{"formula": "La2YLuO6", "sg": "Pm, #6", "case": "+3% uniaxial strain parallel to [100]", "xc": "DFT (PBE)", "energy relative to the unstrained cell [meV/atom]": 3.936, "uniaxial stress, positive in tension [GPa]": 2.966}
{"formula": "Cd3SSe2", "sg": "Cc, #9", "xc": "SevenNet-0 (machine-learned potential)", "formation energy [eV per atom]": -0.63}
{"formula": "cubic potassium manganese fluoride", "case": "alternating spin-up and spin-down (111) planes", "xc": "DFT (PBEsol)", "density [g/cm³]": 3.484, "mean distance to the nearest neighbour [Å]": 2.252, "experiment": "KMnF3 (perovskite, Pm-3m): density 3.409 g/cm³ (single crystal, 298 K, X-ray density)"}
{"formula": "B3PAsSb", "sg": "P3m1, #156", "xc": "DFT-LDA", "remark": "without LO-TO splitting", "highest zone-center phonon [cm⁻¹]": 772}
{"formula": "δ-vanadium nitride", "xc": "DFT (PBEsol)", "volume [Å³ per atom]": 8.5, "experiment": "volume 8.79 Å³/atom (diffraction)"}
{"formula": "Ta3WC2N2", "sg": "Cm", "case": "+2.4% biaxial strain in the (100) plane, other dimensions held", "xc": "TPSS", "density of states within about 0.2 eV of the Fermi level [states/eV per atom]": 0.417}
{"formula": "Cu4SbCo3O8", "sg": "R-3m, #166", "xc": "PBE+U", "magnetic moment [μB per atom]": 0.17}
{"formula": "SiGe", "sg": "P3m1, #156", "case": "-2% uniaxial strain parallel to [0001]", "xc": "GFN1-xTB (tight binding)", "lowest optical phonon at the zone centre (negative if imaginary) [cm⁻¹]": 53.45}